Crystal  Symmetry  Case  Functional  Calculated bandgap [eV]  experiment
tetragonal BaMgBiF  P4/nmm  (001) biaxial strain, ε∥ = +2%, ε⊥ = 0  HSE06  1.5  unstrained BaMgBiF (LaOAgS-type (1111) tetragonal, P4/nmm): band gap 0.9 eV (powder, diffuse reflectance)
rhombohedral ordered In₀.₇₅Al₀.₂₅As₀.₇₅Sb₀.₂₅  R3m  -  HISS  0.4  -
orthorhombic LiMgLaPd₂  F222  -  HSE06  0.0  -
tetragonal PdCu  P4/mmm  fixed AuCu cell  HSE06  0.0  unstrained PdCu (Pm-3m): band gap 0 eV (metallic, no gap)
Bi2Br4ICl  Cm  -  DD-r2SCANH  4.3  -
trigonal Co₂AlGe₂  P3̄m1  (0001) biaxial strain, ε∥ = +2%, ε⊥ = 0  HSE06  0.0  -
monoclinic ordered AuIn₀.₅Al₀.₅SSe  C2  -1% equibiaxial strain in (010)  HSE06  2.5  -
orthorhombic W₂IrPt  Pmm2  -  WC  0.0  -
β-ZrSi  Cmcm  +1% equibiaxial strain in (010)  HSE06  0.0  unstrained ZrSi (B27, Pnma): band gap 0 eV (metallic, no gap)
γ-CsPbI3  Pnma  -  AM05  2.5  -
CuSc2O  R3m  +3% biaxial strain in the (0001) plane  HSE06  0.0  -
rhombohedral Ba₂LaTaO₆  R3̄  -  HSE06  5.2  -
rhombohedral LaNiAl₄Ge₂  R3̄m  -  WC  0.0  -
hexagonal Cs₃AsO₄  P6₃  -  HSE06  3.8  -
tetragonal ordered GaAs₀.₂Sb₀.₈  I4̄m2  fixed In₅AsSb₄ cell  r2SCAN  0.0  unstrained GaAs0.2Sb0.8 (alloy, F-43m): band gap 0.68 eV (polycrystal, 300 K, optical)
triclinic InSb₂Te  P1̄  -  LDA (VWN)  0.0  -
cubic ordered VCoSi₀.₇₅Ge₀.₂₅  P4̄3m  -  r2SCAN  0.8  -
rhombohedral CsOsF₆  R3̄m  fixed FrOsF₆ cell  RS-DDH  6.6  -
MoPtAl2  P4/mmm  -1% biaxial strain in the (001) plane  HSE06  0.0  -
monoclinic ordered K₀.₅Na₀.₅SbO₂  C2  -  PBE0  3.7  -
trigonal ordered Cd₀.₅Zn₀.₅S₀.₂₅Se₀.₇₅  P3m1  -  MS2  1.2  -
YAlO3  R-3c  +2.4% biaxial strain in the (0001) plane  B3PW91  6.7  -
Mg2GeSiAs4  I-4  -  HSE06  1.9  -
trigonal ScInAlN₃  P3m1  (0001) biaxial strain, ε∥ = +2%, ε⊥ = 0  HSE06  2.9  -
orthorhombic CsAuCdSe₂  Cmme  -  DD-r2SCANH  3.3  -
tetragonal YTi₂N₃  I4/mmm  at 4.5 GPa  rMS-RPBEl  0.0  -
orthorhombic Ag₂SnSSe₂  Cmc2₁  -  r2SCAN0  1.7  -
rhombohedral ordered Mg₀.₈Hg₀.₂S₀.₄Se₀.₆  R3m  -  LDA  0.6  -
tetragonal Ta₅Ru  P4/mmm  -  HSE03  0.0  -
tetragonal Pt₂Ge  I4/mmm  fixed Pt₂Si cell  HSE06  0.0  -
hexagonal Zr₃Li₃Cu₂  P6̄2m  -  HSEsol  0.0  -
TiGaAl2  I4/mmm  on the lattice of ZrGaAl2  HSE06  0.0  -